Calculations on Nb2VTaO10 (Cm, no. 8) with vdW-DF-cx (remark: doubtful: the cells may differ in a second way, such as a distortion that only some of them made, so their differences needn't come from the stated change) yield a calculated E_g of 1.26 eV.

With MACE-MPA-0 (machine-learned potential), we obtain for MoRu4NbC6 (P-6m2, no. 187) (+4.5% axial strain along [0001] at fixed cross-section) a ΔE vs. the undeformed cell of 38.99 meV per atom and a uniaxial stress σ (positive in tension) of 27.30 GPa.

Calculations on SnCs2F6 (Fm-3m, no. 225) with PBE0@PBE yield a calculated direct band gap of 8.891 eV.

With vdW-DF-C09, we obtain for LuSBr (Pmmn) a calculated direct band gap of 2.520 eV.

With PET-OMAD-S+D3(BJ) (machine-learned potential), we obtain for ordered In0.5Ga0.5Se (R3m, no. 160) a frequency of the lowest Γ-point optical mode (negative values denote imaginary frequencies) of 27.76 1/cm.

With r2SCAN+D3(BJ), we obtain for Al2GaInN4 (P-42m, no. 111) (shear strain of +2.25% between the [110] and [001] directions) a low-frequency dielectric constant of 9.4.

Calculations on HfVO4 (P21/c) (on the lattice of TiVO4) with PBEsol yield a mean nearest-neighbour distance of 1.887 angstrom and an average of the 6 shortest interatomic distances from the Hf site of 2.011 angstrom.

Calculations on Os2ThSi2 (I4/mmm, no. 139) (+3% axial strain along [001] at fixed cross-section) with TPSS yield a DOS near E_F (about ±0.2 eV) of 0.534 states/eV per atom.

Calculations on AlGa2InP4 (Amm2, no. 38) with PBEsol (remark: without LO-TO splitting) yield a highest Γ-point phonon frequency of 413 1/cm.

With GFN1-xTB (tight binding), we obtain for PbSi4C7 (P-6, no. 174) (P = 3 GPa) a calculated E_g of 0.56 eV.

With RPBE, we obtain for HCrO2 (Pm, no. 6) a largest atomic spin magnetic moment of 2.734 μB.

With LDA, we obtain for Cr2PBr2I (Pmm2) a net spin moment of 1.00 μ_B/atom.

Calculations on α-Zr (-1% [11-20] uniaxial strain) with EAM (force field) (remark: without LO-TO splitting) yield a highest Γ-point phonon frequency of 182 1/cm.

With PBEsol, we obtain for ordered Ti0.5Zr0.5O2 (R-3m, no. 166) (P = 3 GPa) a V/N of 9.8 Å3/atom.

With PET-OMat-S (machine-learned potential), we obtain for TiSiC2 (P3m1, no. 156) (remark: without LO-TO splitting) a highest Γ-point phonon frequency of 779 1/cm.

Calculations on Fe3Rb4O6 (C2/m, no. 12) with r2SCAN yield a largest atomic spin magnetic moment of 3.230 μB.

Calculations on AsAl3B2N6 (P3m1) (at 3 GPa) with r2SCAN+rVV10 (remark: doubtful) yield a DOS near E_F (about ±0.4 eV) of 0.206 states/eV per atom.

With PBEsol, we obtain for 10H-ZnS (P63mc, no. 186) a formation energy of -0.81 eV/atom. Measurements on ZnS (phase not stated) find a formation enthalpy of -202.9 kJ/mol (298 K).

With PBEsol, we obtain for Cd4SSe2Te (P3m1) a V/N of 29.2 Å3/atom.

Calculations on TiZrSr2O6 (Fm-3m, no. 225) with SevenNet-0 (machine-learned potential) yield a formation energy of -3.20 eV/atom.

Calculations on FeSc3C4 (Immm, no. 71) with PBEsol yield a V/N of 10.8 Å3/atom. When it is measured, the volume is 11.16 Å³/atom (293 K, diffraction).

With vdW-DF-C09, we obtain for cubic TiBaO3 (+1.5% axial strain along [110] at fixed cross-section) an electron band mass of 0.56 mₑ. In the lab, unstrained TiBaO3 (P4mm) shows an electron mass of 6.5 m_e.

With GW (G0W0@LDA), we obtain for 1T-SnSSe a calculated E_g of 1.14 eV. When SnSSe (alloy, P-3m1) is measured, the band gap is 1.59 eV (nanostructure, diffuse reflectance).

With PBE, we obtain for ScCuNa2F6 (Fm-3m, no. 225) a V/N of 14.8 Å3/atom.